Formula; Space group; System; Functional; Remark; Result; measured
CuIn2AsSe2; I-4m2; (001) plane strained biaxially by +3%; MACE-MPA-0 (machine-learned potential); -; volume per atom 27 Å3/atom; -
Cd3Zn3S4Te2; P3m1; -; OFR2; -; volume per atom 25 Å3/atom; -
B2NP; P3m1; -; MN12-L; doubtful: the gap is so narrow that the bands may be inverted; CBM effective mass 0.39 m_0; -
MgY2Te4; R-3m; -; BEEF-vdW; -; K_0 17 GPa; -
TiCuZnAl; F-43m; on the lattice of TiPdZnAl; AM05; -; "D(E) averaged from about 0.2 eV below to about 0.2 eV above E_F 0.610 states/eV per atom; Fermi-surface average of v_F 3.009 10⁵ m/s"; -
L12 Pt3In; Pm-3m; -; SCAN; -; heat of formation -0.5 eV atom⁻¹; -
MgAl2O4 spinel; Fd-3m; -1.5% [111] uniaxial strain; HSE06; -; calculated energy gap 7.2 eV; -
ZnPSeS2; P-1; -; DD-RSH-CAM; -; calculated energy gap 3.4 eV; -
B5PAs3Sb; R3m; -; PET-OMat-S (machine-learned potential); -; "elastic stiffness constant C44 101.5 GPa; ν_VRH 0.159; empirical Vickers hardness estimate 16.57 GPa; v_L (polycrystal) 7.373 km s⁻¹; shear sound speed (polycrystalline) 4.696 km s⁻¹; Debye temperature Θ_D from the average sound velocity 631.7 K"; -
AgCuIn2Se4; I-42m; -; PET-OMat-S (machine-learned potential); -; "wavenumber of the lowest-lying optical phonon at the Brillouin zone centre (negative if imaginary) 34.96 cm-1; average κ_L at 300 K 2.087 W/(m·K); lattice thermal conductivity perpendicular to the c axis at 300 K 2.227 W/(m·K); κ_L along the c axis at 300 K 1.807 W/(m·K); lattice thermal conductivity (κ_xx + κ_yy + κ_zz)/3 at 300 K with one isotope per element 2.096 W/(m·K)"; -
anatase TiO2; -; (100) plane strained biaxially by -2%; HSE06+BSE; -; "exciton binding energy (lowest direct state) 0.340 eV; energy of the lowest optically active exciton 3.655 eV; real part of the complex refractive index at 589 nm with excitonic effects 2.551"; "TiO2 (I41/amd): exciton binding = 0.18 eV (for the direct exciton, relative to the direct gap, at 20 K, by photoemission and ellipsometry, on an n-doped single crystal); unstrained TiO2 (anatase, I41/amd): refractive index = 2.5"
NbRuCu; P6_3/mmc; -; HSE06; -; wavenumber of the lowest-lying optical phonon at the Brillouin zone centre (negative if imaginary) 40.64 cm-1; -